First-principles data

Q: What does optB86b-vdW give for C40 CrSi2 in P6222?
A: The unit cell dimension a is 4.398 Å and the c is 6.349 Å.
In experiments on CrSi2 (P6222), a = 4.432, c = 6.365 Å (polycrystal, X-ray diffraction).

Task: estimate the rev-vdW-DF2 result for ZrCl3 in P63/mcm.
Answer: unit cell dimension a 6.357 Å and c 6.031 Å
As measured, it has a = 6.384, c = 6.134 Å (powder, Guinier X-ray diffraction).

Q: What does BEEF-vdW give for RbSe₂Tb in R3̄m?
A: The unit cell dimension a is 4.280 Å and the c is 24.164 Å.
As measured, RbSe2Tb (R-3m) has a = 4.22, c = 23.631 Å (153 K, X-ray diffraction).

Task: estimate the PBE0 result for Ba2GdNbO6 in I4/m.
Answer: unit cell dimension a 5.979 Å and c 8.542 Å
Measurements on Ba2GdNbO6 (I4/m) find a = 5.994, c = 8.511 Å (tetragonal).